compound	space group	case	method	remark	result	measured
tetragonal Pb3S2Te	#139	uniaxial strain ε = -0.5% along [001]	DFT (LDA)	-	lattice parameter a 4.283 angstrom; cell length c 17.93 angstrom; crystallographic density D_x 8.210 g cm⁻³; mean nearest-neighbour (NN) spacing 2.906 angstrom; shortest bond length from Pb to its first coordination sphere 2.858 angstrom; longest Pb–X distance (X = first-shell neighbor) 3.134 angstrom	-
CaB6	Pm-3m	-	DFT-r2SCAN	-	lattice parameter a 4.139 angstrom; crystallographic density D_x 2.457 g cm⁻³; mean nearest-neighbour (NN) spacing 1.867 angstrom	a = 4.151 Å, density = 2.44 g/cm³ (X-ray density)
YScN2	P4/mmm	-	DFT-PBE	-	lattice parameter a 3.348 angstrom; cell length c 4.720 angstrom; crystallographic density D_x 5.082 g cm⁻³; mean nearest-neighbour (NN) spacing 2.360 angstrom	-
rhombohedral Li4CoCuIn2	#160	(11-20)-plane biaxial strain: +1.5%	DFT-PBEsol	-	lattice parameter a 4.385 angstrom; cell length c 21.82 angstrom; crystallographic density D_x 5.272 g cm⁻³; mean nearest-neighbour (NN) spacing 2.642 angstrom; shortest bond length from In to its first coordination sphere 2.626 angstrom; longest In–X distance (X = first-shell neighbor) 3.179 angstrom	-
B8N7P	Pm	+1.6% uniaxial strain along [010]	DFT-PBEsol	-	lattice parameter a 4.579 angstrom; b-axis length 2.676 angstrom; cell length c 8.786 angstrom; crystallographic density D_x 3.378 g cm⁻³; mean nearest-neighbour (NN) spacing 1.582 angstrom; shortest bond length from P to its first coordination sphere 1.775 angstrom	-
Mg3F2Br4	I4/mmm	+1.2% biaxial strain in the (001) plane	DFT-PBEsol	-	lattice parameter a 7.816 angstrom; cell length c 7.553 angstrom; crystallographic density D_x 3.099 g cm⁻³; mean nearest-neighbour (NN) spacing 2.259 angstrom; shortest bond length from F to its first coordination sphere 1.888 angstrom; longest F–X distance (X = first-shell neighbor) 1.888 angstrom	-
MnCoCuPb	F-43m	-	DFT-PBE	-	lattice parameter a 6.227 angstrom; crystallographic density D_x 10.58 g cm⁻³; mean nearest-neighbour (NN) spacing 2.697 angstrom	-
alpha-GaPO4	P3121	+1% biaxial strain in the (0001) plane	DFT-PBE	-	lattice parameter a 5.060 angstrom; cell length c 11.20 angstrom; crystallographic density D_x 3.304 g cm⁻³; mean nearest-neighbour (NN) spacing 1.596 angstrom; shortest bond length from Ga to its first coordination sphere 1.841 angstrom; longest Ga–X distance (X = first-shell neighbor) 1.847 angstrom	unstrained GaPO4 (P3121): a = 4.873, c = 11.032 Å (173 K, diffraction); unstrained GaPO4 (trigonal, P3121): density = 3.567 g/cm³
monoclinic PdNiSi2	#11	(001)-plane biaxial strain: +0.75%	DFT-PBEsol	-	lattice parameter a 7.956 angstrom; b-axis length 3.427 angstrom; cell length c 7.891 angstrom; crystallographic density D_x 6.861 g cm⁻³; mean nearest-neighbour (NN) spacing 2.341 angstrom; shortest bond length from Si to its first coordination sphere 2.309 angstrom	-
tetragonal SnF2 (stannous fluoride)	#92	relaxed from P41212	DFT-PBE	-	lattice parameter a 5.245 angstrom; crystallographic density D_x 4.469 g cm⁻³	SnF2 (monoclinic, C2/c): density = 4.85 g/cm³
monoclinic Ti4Pt3NiSi8	#6	uniaxial strain ε = -2% along [001]	DFT-PBE	-	lattice parameter a 5.831 angstrom; b-axis length 3.655 angstrom; cell length c 11.48 angstrom; crystallographic density D_x 7.211 g cm⁻³; mean nearest-neighbour (NN) spacing 2.438 angstrom; shortest bond length from Pt to its first coordination sphere 2.416 angstrom	-
PbCuTiO4	I4mm	-	rev-vdW-DF2	-	lattice parameter a 3.670 angstrom; cell length c 12.88 angstrom; crystallographic density D_x 7.327 g cm⁻³; mean nearest-neighbour (NN) spacing 2.029 angstrom	-
SnSe (tin selenide)	-	sheet	DFT-PBE	-	lattice parameter a 4.315 angstrom; mean nearest-neighbour (NN) spacing 2.720 angstrom; geometric thickness (center to center of the outermost atoms) 2.721 angstrom; shortest bond length from Se to its first coordination sphere 2.720 angstrom; longest Se–X distance (X = first-shell neighbor) 3.051 angstrom	-
cubic WSiO4	#216	at 1.5 GPa	DFT-PBEsol	doubtful	lattice parameter a 8.049 angstrom; average W-site bond length (4 nearest neighbors) 1.874 angstrom	-
AgCrTe2	R3m	+2% biaxial strain in the (0001) plane	DFT-PBE	-	lattice parameter a 4.193 angstrom; cell length c 21.33 angstrom; crystallographic density D_x 6.368 g cm⁻³; mean nearest-neighbour (NN) spacing 2.758 angstrom; shortest bond length from Ag to its first coordination sphere 2.718 angstrom; longest Ag–X distance (X = first-shell neighbor) 3.045 angstrom	-
monoclinic BPO4 (boron phosphate)	#4	at 15 GPa	DFT-PBEsol	-	lattice parameter a 4.007 angstrom; b-axis length 7.065 angstrom; cell length c 4.317 angstrom; crystallographic density D_x 3.239 g cm⁻³; mean nearest-neighbour (NN) spacing 1.449 angstrom	BPO4 (high-cristobalite type, I-4) at ambient pressure: density = 2.802 g/cm³ (X-ray density)
Zn2SSe	P-4m2	+2.4% biaxial strain in the (110) plane	DFT-PBE	-	lattice parameter a 3.942 angstrom; cell length c 5.715 angstrom; crystallographic density D_x 4.527 g cm⁻³; mean nearest-neighbour (NN) spacing 2.414 angstrom; shortest bond length from Zn to its first coordination sphere 2.393 angstrom; longest Zn–X distance (X = first-shell neighbor) 2.477 angstrom	-
orthorhombic WMo2Si6	#21	(010)-plane biaxial strain: -0.75%	DFT-PBEsol	-	lattice parameter a 4.545 angstrom; b-axis length 7.956 angstrom; cell length c 6.532 angstrom; crystallographic density D_x 7.653 g cm⁻³; mean nearest-neighbour (NN) spacing 2.539 angstrom; shortest bond length from W to its first coordination sphere 2.556 angstrom	-
HP3-silicon disulfide	-	-	DFT-PBE	-	lattice parameter a 5.642 angstrom; cell length c 8.715 angstrom; crystallographic density D_x 2.208 g cm⁻³; mean nearest-neighbour (NN) spacing 2.152 angstrom	a = 5.42, c = 8.718 Å (X-ray diffraction); SiS2 (Ibam): density = 2020 kg/m³ (298 K)
rhombohedral SnPbSi6	#160	(0001)-plane biaxial strain: -1.5%	DFT-PBE	-	lattice parameter a 8.095 angstrom; cell length c 10.03 angstrom; crystallographic density D_x 4.327 g cm⁻³; mean nearest-neighbour (NN) spacing 2.440 angstrom; shortest bond length from Pb to its first coordination sphere 2.599 angstrom; longest Pb–X distance (X = first-shell neighbor) 2.756 angstrom	-
triclinic CdSnSiGeO7	#1	(001)-plane biaxial strain: -1%	DFT-PBE	-	lattice parameter a 4.763 angstrom; b-axis length 5.492 angstrom; cell length c 5.658 angstrom; crystallographic density D_x 5.226 g cm⁻³; mean nearest-neighbour (NN) spacing 1.769 angstrom; shortest bond length from O to its first coordination sphere 1.620 angstrom	-
orthorhombic LaTaSe4	#36	at 1.5 GPa	DFT-r2SCAN	-	lattice parameter a 5.039 angstrom; b-axis length 17.47 angstrom; cell length c 7.029 angstrom; crystallographic density D_x 6.824 g cm⁻³; mean nearest-neighbour (NN) spacing 2.586 angstrom; shortest bond length from Ta to its first coordination sphere 2.403 angstrom	-
CuAlCr4S8	F-43m	-	DFT-PBE	-	lattice parameter a 9.962 angstrom; crystallographic density D_x 3.729 g cm⁻³; mean nearest-neighbour (NN) spacing 2.320 angstrom; shortest bond length from S to its first coordination sphere 2.294 angstrom; longest S–X distance (X = first-shell neighbor) 2.453 angstrom	a = 9.941 Å (300 K, synchrotron powder XRD)
PtCuAl2	P2/m	-1.5% biaxial strain in the (001) plane	DFT-PBEsol	-	lattice parameter a 4.352 angstrom; b-axis length 2.789 angstrom; cell length c 4.857 angstrom; crystallographic density D_x 9.415 g cm⁻³; mean nearest-neighbour (NN) spacing 2.584 angstrom; shortest bond length from Pt to its first coordination sphere 2.584 angstrom	-
rock-salt GaTe	Fm-3m	at 4 GPa	DFT-PBEsol	-	lattice parameter a 5.689 angstrom; crystallographic density D_x 7.120 g cm⁻³; mean nearest-neighbour (NN) spacing 2.844 angstrom; average Ga-site bond length (6 nearest neighbors) 2.844 angstrom	GaTe (monoclinic, C2/m) at ambient pressure: density = 5.44 g/cm³
InAl3As4	Amm2	-0.5% biaxial strain in the (010) plane	DFT-PBEsol	-	lattice parameter a 4.070 angstrom; b-axis length 8.205 angstrom; cell length c 11.49 angstrom; crystallographic density D_x 4.289 g cm⁻³; mean nearest-neighbour (NN) spacing 2.472 angstrom; shortest bond length from Al to its first coordination sphere 2.438 angstrom	-
monoclinic zirconia	#14	uniaxial strain ε = -0.75% along [010]	DFT-PBEsol	-	lattice parameter a 5.146 angstrom; b-axis length 5.173 angstrom; cell length c 5.317 angstrom; crystallographic density D_x 5.868 g cm⁻³; mean nearest-neighbour (NN) spacing 2.077 angstrom; shortest bond length from Zr to its first coordination sphere 2.043 angstrom	ZrO2 (P21/c): a = 5.147, b = 5.204, c = 5.313 Å (X-ray powder diffraction, on the paper's own axes); unstrained ZrO2 (monoclinic, P21/c): density = 5.65 g/cm³
Sr2MoCrO6	P4/mmm	+2% biaxial strain in the (001) plane	DFT (LDA)	not the ground state	lattice parameter a 3.946 angstrom; cell length c 7.541 angstrom; crystallographic density D_x 5.927 g cm⁻³; mean nearest-neighbour (NN) spacing 2.065 angstrom; shortest bond length from Mo to its first coordination sphere 1.900 angstrom; longest Mo–X distance (X = first-shell neighbor) 1.973 angstrom	-
cubic vanadium carbide	-	-	DFT-r2SCAN	-	lattice parameter a 4.148 angstrom; crystallographic density D_x 5.858 g cm⁻³; mean nearest-neighbour (NN) spacing 2.074 angstrom	a = 4.18 Å (NaCl type), density = 5.8 g/cm³ (NaCl type, X-ray density)
Ba3Sn2As4	P21/c	+3.6% uniaxial strain along [001]	DFT (LDA)	-	lattice parameter a 7.867 angstrom; b-axis length 19.40 angstrom; cell length c 8.148 angstrom; crystallographic density D_x 5.475 g cm⁻³; mean nearest-neighbour (NN) spacing 2.832 angstrom; shortest bond length from Sn to its first coordination sphere 2.588 angstrom	Ba3Sn2As4 (P21/c): a = 8.066, b = 19.861, c = 7.931 Å (X-ray diffraction, on the paper's own axes)
MgSiN2	P3m1	at 12 GPa	DFT-PBEsol	-	lattice parameter a 3.019 angstrom; cell length c 5.158 angstrom; crystallographic density D_x 3.279 g cm⁻³; mean nearest-neighbour (NN) spacing 1.757 angstrom	MgSiN2 (Pna21) at ambient pressure: density = 3.12 g/cm³ (X-ray density, X-ray powder diffraction)
Ta3CN2	Amm2	-	DFT-r2SCAN	-	lattice parameter a 2.927 angstrom; b-axis length 9.197 angstrom; cell length c 5.202 angstrom; crystallographic density D_x 13.82 g cm⁻³; mean nearest-neighbour (NN) spacing 2.094 angstrom	-